Simulation summary

1. Co2Cu (P-3m1), (0001) plane strained biaxially by -1%: MACE-MPA-0 (machine-learned potential) volume 11.1 Å³/atom
2. CaCu3Zn2 (Cmmm), -3% biaxial strain in the (010) plane: GGA-PBE volume 15.7 Å³/atom
3. HfTiI8 (P2): HSE theoretical band gap 1.87 eV
4. Li2ClF (P4/mmm), uniaxial strain ε = +3% along [100]: GGA-PBE (remark: without LO-TO splitting) highest zone-center phonon frequency 499 cm-1
5. WMoSe4, 2D slab, under an in-plane biaxial strain of -0.8%: optB86b-vdW hole mass (harmonic mean over directions) 0.552 m_e
6. LaKO2 (P63/mmc), at 1.5 GPa: SCAN volume 21.6 Å³/atom; vs measured: LaKO2 (R-3m) at ambient pressure: volume = 18.49 Å³/atom (diffraction)
7. LaLuSi2O7 (C2), +4.5% shear strain between [100] and [010]: PBE0@PBE theoretical smallest direct gap 7.527 eV
8. ZnO (F-43m): GGA-PBE theoretical smallest direct gap 0.616 eV; vs measured: band gap = 3.27 eV (zinc blende)